Simulation summary

- ZnZrTa (Cmme), on the lattice of MgZrTa: LDA calculated band gap E_g 0.00 eV
- CaRhPtO6 (#149): vdW-DF2 ΔH_f -1.44 eV atom⁻¹
- In2PdNi (P4/mmm): SCAN average DOS within approximately ±0.2 eV of the Fermi level 0.401 states/eV per atom, average v_F 8.293 10⁵ m/s
- AgBSnO4 (I-4): MACE-MPA-0 (machine-learned potential) V/N 13.9 A^3/atom
- HgGaAsTe (#8): r²SCAN V/N 28.5 A^3/atom
- BaIrRh (Imma): MACE-MPA-0 (machine-learned potential) ΔH_f -0.06 eV atom⁻¹
- Mo2ReS5Te (#8): LDA ΔH_f -0.82 eV atom⁻¹
- GaAsSiSe (P3m1): SevenNet-l3i5+D3(BJ) (machine-learned potential) G_H 19.21 GPa, aggregate Young's modulus Y (VRH) 49.44 GPa, elastic modulus C11 104.7 GPa, elastic modulus C12 43.82 GPa, elastic modulus C13 19.23 GPa, elastic modulus C33 35.69 GPa
- FeNiPd7 (#42): GGA-PBEsol magnetic moment 0.69 μB/atom
- NaBiTe2 (#160): r²SCAN ΔH_f -0.62 eV atom⁻¹
- NaTaAs2 (#122): PET-MAD-S 1.6 (machine-learned potential) ΔH_f -0.25 eV atom⁻¹
- B3AlN3As (#8): MACE-MPA-0 (machine-learned potential) G_H 92.32 GPa, aggregate Young's modulus Y (VRH) 237.1 GPa, ν_VRH 0.284, calculated Vickers hardness (empirical relation) 13.94 GPa, longitudinal sound velocity v_l (polycrystalline) 8.713 km/s, S-wave velocity of the polycrystalline material 4.783 km/s
- Zr3TeSe5 (#157): rVV10 G_H 20.95 GPa, aggregate Young's modulus Y (VRH) 51.73 GPa, elastic modulus C11 96.49 GPa, elastic modulus C12 21.58 GPa, elastic modulus C13 11.14 GPa, elastic modulus C33 40.51 GPa
- In2P2S2Te5Se (#1), +1% uniaxial strain along [010]: r2SCAN+D3(BJ) (remark: doubtful) mean clamped-ion dielectric constant 8.142, directionally averaged long-wavelength refractive index 2.853
- NiSi (Pmmn): SCAN V/N 11.2 A^3/atom [lab value: NiSi (Pnma): volume 12.10 Å³/atom (diffraction)]
- Ga2AlNP2 (#44), -3% biaxial strain in the (001) plane: HSE06 calculated minimum vertical band gap 0.875 eV